- fcc Ni, +0.75% [110]/[001] shear strain: PBE magnetic moment 0.62 Bohr magnetons per atom [experiment: unstrained Ni (fcc, Fm-3m): saturation moment per atom = 0.6 μB]
- TaMoS3Se (P3m1): optB88-vdW mean density of states in a window of roughly ±0.2 eV centred on E_F 0.425 states/eV per atom
- B₄N₃As (#25): PBE mean density of states in a window of roughly ±0.2 eV centred on E_F 0.037 states/eV per atom
- rock-salt InSb: SevenNet-l3i5 (machine-learned potential) average volume per atom 29.0 Å^3/atom [experiment: InSb (F-43m): volume = 33.85 Å³/atom (diffraction)]